Calculated properties

Crystal  Space group  System  Theory  Remark  Result
ScZr2Ni2  C2/m  -  DFT-r2SCAN  -  calculated band gap 0.00 eV
K2Ba3Mg2H12  R-3m  -  an estimate of Ce³⁺'s light (r²SCAN+U ΔSCF and a learned potential's force constants)  -  estimated Stokes shift of Ce³⁺ 0.21 eV; estimated width of each of Ce³⁺'s two emission bands at 300 K 257 meV
Tb2Sc2SnSiO  C2/m  -  DFT-r2SCAN  4f moments left out; the magnetic order is undecided  largest atomic moment 0.18 μB; magnetisation 0.12 T; size of the spin polarisation at Fermi level 10 %; lead of parallel spins over the best other order 4 meV per magnetic atom
Ta4Rh9Pt7  P4/mmm  (001) surface  DFT-r2SCAN  -  surface energy 2.05 J/m2